AgCuF3 (space group Pnma), (100) surface, 8.3 Å film / DFT (PBEsol) / largest local magnetic moment (spin contribution): 0.674 Bohr magnetons
MnGa₂S₃Te (space group P1, triclinic) / SOGGA / largest local magnetic moment (spin contribution): 4.214 Bohr magnetons
Tm2Si2O7 (space group C2/m) / N12-SX (remark: not the ground state) / largest local magnetic moment (spin contribution): 1.983 Bohr magnetons
Ca3CrN3 (space group Cmcm), neutral N vacancy (site 2 of 2), 28-atom cell / r2SCAN meta-GGA (remark: doubtful: differences from other cells or methods may come from unequal k-meshes, smearings or other settings) / largest local magnetic moment (spin contribution): 1.889 Bohr magnetons
CuAuO2 (space group P63/mmc), (10-10) surface, 10.3 Å film / HISS / largest local magnetic moment (spin contribution): 0.532 Bohr magnetons
magnesium manganese sulfide Mg₅MnS₆ (space group C2/m, monoclinic) / r²SCAN+rVV10 / largest local magnetic moment (spin contribution): 4.504 Bohr magnetons
Ge₂N₂O (space group Cm, monoclinic), W incorporated on the Ge sublattice, 1/12 substitution / HSE06 hybrid DFT (remark: doubtful: two programs disagree under PBEsol) / largest local magnetic moment (spin contribution): 0.853 Bohr magnetons
D03 Fe₃Ge / optB86b-vdW / largest local magnetic moment (spin contribution): 2.553 Bohr magnetons [lab value: Fe3Ge (Pm-3m): ordered moment = 2.2 μB (for Fe, magnetization and Mossbauer spectroscopy)]
potassium manganese chloride (KMnCl₃) (space group P2₁/m, monoclinic), (001) facet, slab thickness = 8.0 Å / HISS (remark: not the ground state) / largest local magnetic moment (spin contribution): 4.530 Bohr magnetons
yttrium titanium fluoride YTiF₆ (space group Fm-3m, cubic), (001) facet, slab thickness = 12.4 Å / HSE06 hybrid DFT / largest local magnetic moment (spin contribution): 0.792 Bohr magnetons
LiFeSi₂O₆ (space group C2/c, monoclinic) / HLE16 (remark: not the ground state) / largest local magnetic moment (spin contribution): 4.048 Bohr magnetons
hafnium vanadium fluoride HfVF₆ (space group Fm-3m, cubic) / DFT (PBEsol) / largest local magnetic moment (spin contribution): 2.314 Bohr magnetons
cesium gadolinium telluride CsGdTe₄ (space group P4/nbm, tetragonal), (100) facet, slab thickness = 10.2 Å / DFT (PBEsol) / largest local magnetic moment (spin contribution): 6.988 Bohr magnetons
Ni₃Sb₄O₆F₆ (space group I-43m, cubic) / r2SCAN meta-GGA (remark: not the ground state) / largest local magnetic moment (spin contribution): 1.754 Bohr magnetons
Cu₂CoSiO₅ (space group C2/m, monoclinic) / B3PW91 (remark: doubtful) / largest local magnetic moment (spin contribution): 2.709 Bohr magnetons
HfZrTiVTe8 (space group Cm) / HSE06+D3(BJ) / largest local magnetic moment (spin contribution): 1.913 Bohr magnetons
H4CrO2Cl2 (space group C2/m) / SCAN+rVV10 (remark: not the ground state) / largest local magnetic moment (spin contribution): 3.716 Bohr magnetons
PbFe₂P₄O₁₄ (space group P-1, triclinic) / optB88-vdW (remark: not the ground state) / largest local magnetic moment (spin contribution): 4.075 Bohr magnetons
α-iron(II) sulfate / N12 / largest local magnetic moment (spin contribution): 3.559 Bohr magnetons [lab value: ordered moment = 4.1 μB (orthorhombic, for Fe, 4.2 K)]
elpasolite Rb₂NaHoF₆ / revPBE0 / largest local magnetic moment (spin contribution): 3.932 Bohr magnetons
zirconium silicate (ZrSiO₄) (space group I4₁/amd, tetragonal), W incorporated on the Zr sublattice, 1/8 substitution / r2SCAN meta-GGA (remark: doubtful) / largest local magnetic moment (spin contribution): 1.201 Bohr magnetons
sodium chromium hydride Na₃CrH₆ (space group R-3, rhombohedral) / r2SCAN meta-GGA / largest local magnetic moment (spin contribution): 2.290 Bohr magnetons
copper(III) fluoride (CuF₃) (space group C2/m, monoclinic) / DFT-LDA / largest local magnetic moment (spin contribution): 1.082 Bohr magnetons
cobalt pyrophosphate (Co₂P₂O₇) (space group C2/m, monoclinic) / HSE06 hybrid DFT / largest local magnetic moment (spin contribution): 2.733 Bohr magnetons